Calculated properties

formula; space group; case; experiment; functional; cell volume per atom [Å3/atom]
C15 Fe2Hf; -; -; -; DFT (r2SCAN); 14.5
SnPbCs2; C2/c, No. 15; -; -; r2SCAN+rVV10; 48.0
LiNiO2 (lithium nickel oxide); Pmmn, No. 59; -; -; r2SCAN+U; 8.3
CeVO4; P3121; -; CeVO4 (I41/amd): volume = 14.83 Å³/atom (diffraction); DFT (r2SCAN); 17.3
Ag3PS4; Pmn21; -; volume = 21.32 Å³/atom (diffraction); r2SCAN+rVV10; 20.9
FeZnAg2O4; P2/m, No. 10; -; -; DFT (r2SCAN); 11.8
BBi3N; P2; no spin; -; DFT (r2SCAN); 26.1
MgAuCl3; Pnma; -; -; DFT (r2SCAN); 23.6